| formula | space group | system | experiment | functional | remark | ionization energy [eV] |
|---|---|---|---|---|---|---|
| MoSeTe | No. 186 | freestanding sheet, 1 ML | - | DFT (LDA) | doubtful | 5.74 |
| SiO2 | - | (0001) film, about 7 Å thick, with Se for the outermost O | - | HSE06@PBE | - | 7.14 |
| InGaSe₂ | No. 156 | freestanding sheet, 1 ML | - | r²SCAN+D3(BJ) | doubtful | 6.12 |
| rutile TiO₂(1 0 0) | No. 136 | thickness t = 9.2 Å | TiO2 (P42/mnm): ionisation energy = 8.2 eV ((110) face) | DFT (r2SCAN) | - | 8.09 |
| GaAlB₂N₄(0 1 0) | No. 8 | thickness t = 4.2 Å | - | DFT (PBEsol) | - | 5.47 |
| GaAlNP(112̄0) | No. 156 | thickness t = 8.7 Å | - | DFT (r2SCAN) | - | 5.17 |
| MgCdS₂(112̄0) | No. 160 | thickness t = 8.1 Å | - | HSEsol | - | 6.98 |
| Ag₂InGaSe₄(1 0 0) | No. 82 | thickness t = 9.0 Å | - | DFT (r2SCAN) | - | 5.84 |
| β-Si₃N₄(0001) | - | thickness t = 4.4 Å | - | RPBE | - | 5.72 |
| hexagonal GaTe | - | freestanding sheet, 2-layer slab | GaTe (C2/m): ionisation energy = 4.95 eV | PBE+D3 | - | 4.88 |
| LiGaAsI(112̄0) | No. 160 | thickness t = 8.3 Å | - | DFT (PBE) | - | 5.09 |
| WSe2 | - | sheet | - | hybrid DFT (HSE06) | - | 5.52 |
| In2GaPAs2 | Imm2 | (100) surface, 8.4 Å film | - | DFT (PBE) | - | 4.98 |
| HgP₄(0 1 0) | No. 14 | thickness t = 15.6 Å | - | LAK | - | 5.23 |
| Ge₃SSeTe(112̄0) | No. 156 | thickness t = 9.9 Å | - | DFT (PBEsol) | - | 4.74 |
| SrBaH4 | P4/mmm | (101) surface, 10.6 Å film | - | HSEsol | - | 4.66 |